- PbSbAsO6(11-20) surface (P312, no. 149), 7.8 Å film: MACE-MPA-0 (machine-learned potential) surface energy σ 0.7 J/m2
- LaBiAl2O6 (I-42m, no. 121): DFT-PBE a 5.377 Å, unit cell dimension c 7.693 Å, crystal density 7.435 g/cm^3, mean NN distance 2.039 Å, minimum interatomic distance 1.923 Å
- Ti6NbN7 (R-3m): DFT-PBE a 3.015 Å, unit cell dimension c 52.03 Å
- MgZnO2(11-20) surface (R-3m, no. 166), 6.1 Å film: DFT (LDA) (remark: doubtful: it includes the strain energy of another functional's geometry) surface energy σ 2.2 J/m2
- Cr3Ga (Pm-3n, no. 223), Zn on the Ga site, 1 in 8: DFT-PBEsol electronic DOS in a window of about ±0.4 eV centered on the Fermi energy 0.656 states/eV per atom
- Sr2CuO2Br2(1 0 0) surface (I4/mmm, no. 139), 4.0 Å film: PET-OMat-S (machine-learned potential) surface energy σ 0.6 J/m2
- rock-salt PbSe: WC atomic volume 28 Å³ per atom; vs experiment: volume 28.67 Å³/atom (298 K, diffraction)
- Na2HgSn (F-43m, no. 216): DFT-PBE atomic volume 25 Å³ per atom
- Y2Sc2In3N7 (Imm2, no. 44): DFT-PBEsol (remark: doubtful) static εr 91
- HfTiSi2 (Pmn21): DFT-r2SCAN electronic DOS in a window of about ±0.2 eV centered on the Fermi energy 0.237 states/eV per atom
- Ga2AlAs3(11-20) surface (P3m1, no. 156), 6.1 Å film: DFT-PBE surface energy σ 0.7 J/m2
- WGe2 (I4/mmm): DFT-PBE atomic volume 15 Å³ per atom
- Rh3Co7Ru2 (P321): DFT-PBE (remark: doubtful: it includes the strain energy of another functional's geometry) mixing energy relative to RhCo3 and RhRu3 in the P-6m2 structure 73.06 meV per atom
- CdZnO2 (P3m1, no. 156): DFT-PBEsol a 3.379 Å, unit cell dimension c 5.637 Å, crystal density 6.249 g/cm^3, mean NN distance 2.018 Å, mean interatomic distance between cadmium and its 4 nearest neighbouring atoms 2.170 Å
- WC-type VN(11-20) surface (P-6m2, no. 187), 6.8 Å film: WC electronic DOS in a window of about ±0.2 eV centered on the Fermi energy 0.659 states/eV per atom
- Ru2Pt2NiAl5 (P4mm, no. 99), neutral Ru vacancy defect (next to 8 Al, 1 Pt and 5 Ru), 40-atom cell, from the pure elements: DFT-PBE formation enthalpy 1.5 eV
- TiMoS4 (Cm): r2SCAN+rVV10 electronic DOS in a window of about ±0.2 eV centered on the Fermi energy 0.520 states/eV per atom
- GaAlNP (R3m), neutral P vacancy, 52-atom cell: DFT-PBEsol maximum host-atom displacement Δr_max 0.463 Å
- MoWSe3Te (P3m1, no. 156), Bi on the Se site (site 4 of 6), 1 in 18: PBE+D3(BJ) ΔE_sub 2.3 eV
- SnCdSeTe (R3m), neutral Sn vacancy, 28-atom cell: DFT-r2SCAN electronic DOS in a window of about ±0.4 eV centered on the Fermi energy 0.253 states/eV per atom
- PtPdSi2 (Pmc2_1, no. 26): MACE-MPA-0 (machine-learned potential) B0 166 GPa
- ScAlN2(0 1 0) surface (Cm, no. 8), 5.1 Å film: DFT-PBEsol mean NN distance 1.896 Å, slab thickness between the outermost nuclei 3.594 Å, minimum interatomic distance 1.823 Å
- YP(0 0 1) surface (Fm-3m, no. 225), 8.4 Å film: DFT-PBEsol work function 3.8 eV
- PbO (P4/nmm, no. 129), two-dimensional structure, 2 layers: rVV10 energy of cleavage 0.5 J/m2
- KBi2 (Fd-3m), Ge substituting for Bi, 1 in 16: DFT-PBE (remark: doubtful: the k-mesh, or the interpolation on it, may be too coarse) ΔE_sub 0.8 eV
- Fe2CoPt(0 1 0) surface (Immm, no. 71), 4.3 Å film: DFT-PBE magnetic moment per atom 2.1 μB per atom
- GaAl3N4 (P3m1, no. 156), under +3% of biaxial strain in the (0001) plane: DFT-PBEsol a 3.224 Å, unit cell dimension c 9.904 Å
- antifluorite Mg2Si(1 1 0) surface, 4.5 Å film: SCAN E_vac − E_CBM 3.1 eV
- Sn2Si3C4Ge (P3m1), (11-20) surface, 3.4 Å film: DFT-r2SCAN calculated electronic band gap 1.1 eV
- α-Sn(1 1 1) surface, 7.5 Å film, hydrogen-capped: PBEsol+D3 E_vac − E_CBM 4.2 eV
- CsGaS2-mC16, neutral Ga vacancy defect, 32-atom cell, from the pure elements: PBE+D3(BJ) (remark: doubtful: it includes the strain energy of another functional's geometry) formation enthalpy 4.3 eV
- gahnite (ZnAl2O4), Ge on the Al site, 1 in 8: DFT-r2SCAN ΔE_sub 6.6 eV